First-principles data

RuAs$_4$ [P2$_1$/c], (100) biaxial strain, ε = +1% by DFT (PBE) -> volume 19.5 Å³/atom
GaCuS$_2$ [P3m1] by WC -> volume 16.9 Å³/atom [measured: GaCuS2 (I-42d): volume = 18.72 Å³/atom (diffraction)]
rock-salt silver monoiodide by DFT-LDA -> volume 25.6 Å³/atom [measured: AgI (P6mm): volume = 34.45 Å³/atom (diffraction)]
In$_6$AlGaP$_8$ [Amm2] by MACE-MPA-0 (machine-learned potential) -> volume 20.3 Å³/atom
Sn$_6$Ge$_3$Si [R3m], (0001) biaxial strain, ε = +1.6% by MACE-MPA-0 (machine-learned potential) -> volume 30.7 Å³/atom
Mg$_2$ZnCl$_6$ [C2/m] by PBE+D3(BJ) -> volume 21.8 Å³/atom
SnCO4 [Cc] by DFT (PBEsol) -> volume 11.9 Å³/atom
CdHgSe$_2$ [R3m] by DFT (r2SCAN) -> volume 29.3 Å³/atom
FePO3 [C2/m] by rev-vdW-DF2 (remark: not the ground state) -> volume 11.3 Å³/atom
GdRuNiSi2 [I-4m2] by SevenNet-l3i5 (machine-learned potential) -> volume 16.1 Å³/atom
Pt2CuAl [P4/mmm] by DFT (r2SCAN) -> volume 13.8 Å³/atom
In$_3$Ga$_2$AlP$_6$ [P3m1], (0001) biaxial strain, ε = +2.4% by GFN1-xTB (tight binding) -> volume 24.8 Å³/atom